Calculated properties

## Ru5Pt4 (I4/mmm)
r2SCAN results
states at Fermi level with spin-orbit coupling: 0.85 per eV per atom
cohesive energy with spin-orbit coupling: 5.69 eV/atom

## ZrPt3Si2 (C2/m)
r2SCAN results
nearest neighbours (Pt–Si): 2.30 Å
nearest neighbours (Zr–Pt): 2.89 Å

## RbMnCr2O8 (P-1)
r2SCAN+U results
calculated band gap: 1.4 eV

## Gd3Ag3Ge2Si (P-62m)
r2SCAN results
resistivity times mean free path along worst axis: 303 ×10⁻¹⁶ Ω m²

## C15H14BrNO (P-1)
r2SCAN+rVV10 shifted to the HSE06 gap results
refractive index at long wavelengths: 1.78
electronic permittivity: 3.18
refractive index at 589 nm: 1.83
birefringence at long wavelengths: 0.169
birefringence at 589 nm: 0.191
Abbe number: 25

## ZrPdGa2 (P4/mmm)
r2SCAN results
states at the Fermi level: 0.46 per eV per atom

## La2NiRh4Sb3 (P-4m2)
r2SCAN results
volume: 21 Å³ per atom

## Rb2SbB3O8 (P2_1/c)
r2SCAN results
volume: 13 Å³ per atom
experiment: volume = 13.16 Å³/atom (293 K, diffraction)

## Y2PtN2 (I4/mmm)
r2SCAN results
mean Bader basin volume (Y): 12.8 Å³
mean Bader basin volume (Pt): 23.1 Å³
mean Bader basin volume (N): 13.2 Å³

## Na3Np2TaN6 (C2/m)
r2SCAN results
formation energy: -1.1 eV per atom

## Nb6SnSb (Pm-3)
r2SCAN results
states at the Fermi level per eV per atom of its element (Nb 4d): 1.28
states at the Fermi level per eV per atom of its element (Sn 5s): 0.030
states at the Fermi level per eV per atom of its element (Sn 5p): 0.26
states at the Fermi level per eV per atom of its element (Sb 5s): 0.024
states at the Fermi level per eV per atom of its element (Sb 5p): 0.15

## TlAgFeCl5 (C2/c)
HSE06 results
sizes of the largest moments within atomic spheres (Fe): 3.92 μB
sizes of the largest moments within atomic spheres (Cl): 0.14 μB